Simulation summary

formula & symmetry & system & theory & formation energy per atom [eV per atom] & measured \\
\hline
NbMoTe$_4$ & Pm & - & rev-vdW-DF2 & -0.34 & - \\
Hg2MoTe2O8 & C2/c & - & r2SCAN & -1.17 & - \\
Cd$_3$Ga$_4$MoO$_{12}$ & Ia-3 & - & r2SCAN & -1.81 & - \\
Ti3Fe4Os2Si3 & I4/mmm & - & r2SCAN & -0.56 & - \\
Ta$_4$PTe$_4$ & P4/mcc & - & r2SCAN+rVV10 & -0.54 & - \\
Ca$_4$Si$_3$O$_9$(OH)$_2$ & Ama2 & - & r2SCAN & -2.96 & - \\
POBr$_9$ & P-1 & - & r2SCAN+D4 & -0.37 & - \\
Ti$_3$B$_2$ & P4/mbm & - & r2SCAN & -0.64 & - \\
Zr3TcOs2 & Cmcm & - & r2SCAN & -0.17 & - \\
AgGaTeSe & Pna2$_1$ & - & r2SCAN+rVV10 & -0.40 & - \\
BaTa$_2$O$_2$Cl$_8$ & P4nc & spin polarisation off & r2SCAN+rVV10 & -2.27 & - \\
Li$_2$SrAl$_4$ & R-3m & - & r2SCAN & -0.20 & - \\
TbAg2Si2 & I4/mmm & - & r2SCAN & -0.43 & - \\
Rb2Te2Br & I4/mmm & - & PBEsol & -1.04 & - \\
CsHTe & P4/nmm & - & r2SCAN+rVV10 & -0.68 & - \\
Sr2MgCd2 & Immm & - & r2SCAN & -0.28 & - \\
YThB4C2 & Pmm2 & - & PBEsol & -0.51 & - \\
RbVCl$_3$F$_3$ & R3m & - & r2SCAN+rVV10 & -2.31 & - \\
LaCuGa$_4$Ge$_2$ & P4/mmm & - & PBEsol & -0.31 & - \\
L12 ScPt$_3$ & Pm-3m & - & r2SCAN & -1.12 & formation enthalpy -380 kJ/mol \\
In2Se5 & I4/m & - & r2SCAN & -0.44 & - \\
MgAgAl & Imma & - & r2SCAN & -0.14 & - \\
KAcHf$_2$O$_6$ & Pmn2$_1$ & - & PBEsol & -3.30 & - \\
Ba4Sn3 & I-43d & - & r2SCAN+rVV10 & -0.61 & - \\